With DFT-HSE06, we obtain for the Ca<sub>2</sub>CuF<sub>8</sub>(100) surface (C2/m, #12) (film 4.4 angstroms in thickness) a net magnetic moment μ of 0.1 μB per atom. With DFT-r2SCAN, we obtain for Sc<sub>4</sub>Mn<sub>4</sub>SiGe<sub>3</sub> (Pm, #6) (remark: not the ground state) a net magnetic moment μ of 1.2 μB per atom. With r²SCAN+D3(BJ), we obtain for a two-dimensional (2D) nanosheet of titanium(III) chloride (C2/c, #15) (1L) a net magnetic moment μ of 0.2 μB per atom. Calculations on VSn<sub>2</sub>O<sub>6</sub> (C2/m, #12) with LDA+U yield a net magnetic moment μ of 0.1 μB per atom. Calculations on the corundum-type vanadium trioxide(11-20) surface (R-3c, #167) (film 9.5 angstroms in thickness) with vdW-DF-cx yield a net magnetic moment μ of 0.6 μB per atom. Calculations on TaCo<sub>6</sub>Al (P4/mmm, #123) with AM05 yield a net magnetic moment μ of 0.7 μB per atom. With DFT-HSE06, we obtain for the FeNbGe<sub>2</sub>(100) surface (P4/nmm, #129) (film 7.2 angstroms in thickness) a net magnetic moment μ of 0.7 μB per atom. Calculations on melilite-type Be<sub>2</sub>Nd<sub>2</sub>SiO<sub>7</sub> with DFT-HSE06 yield a net magnetic moment μ of 0.5 μB per atom. In the lab, it shows a saturation moment per atom of 0.2033 μB (2 K, field-saturated magnetisation at 12 T). With DFT-r2SCAN, we obtain for the Co<sub>2</sub>Ag<sub>2</sub>Cu(001) surface (C2/m, #12) (film 16.6 angstroms in thickness) a net magnetic moment μ of 0.8 μB per atom. Calculations on a (100)-oriented slab of FePt<sub>8</sub> (approximately 8 Å thick, {110} in cubic notation, with palladium replacing the outermost platinum) with DFT-r2SCAN yield a net magnetic moment μ of 0.7 μB per atom. With DFT-PBEsol, we obtain for FePdTe<sub>4</sub> (P2/m, #10) a net magnetic moment μ of 0.1 μB per atom. Calculations on Cu9CoSb2 (P-3m1) with DFT-r2SCAN yield a net magnetic moment μ of 0.2 μB per atom. Calculations on the (010) surface of Cr2O3 (Immm) (5.8 Å film) with DFT-r2SCAN (remark: not the ground state) yield a net magnetic moment μ of 1.2 μB per atom. Calculations on SrCaNi<sub>4</sub>F<sub>12</sub> (C2/m, #12) with DD-RSH-CAM yield a net magnetic moment μ of 0.4 μB per atom. With DFT-r2SCAN, we obtain for a sheet of Mn2CoO6 (C2/m) (1 layer) (remark: not the ground state) a net magnetic moment μ of 0.8 μB per atom. Calculations on vanadium diselenide (P-6m2, #187) with r²SCAN+rVV10 yield a net magnetic moment μ of 0.3 μB per atom.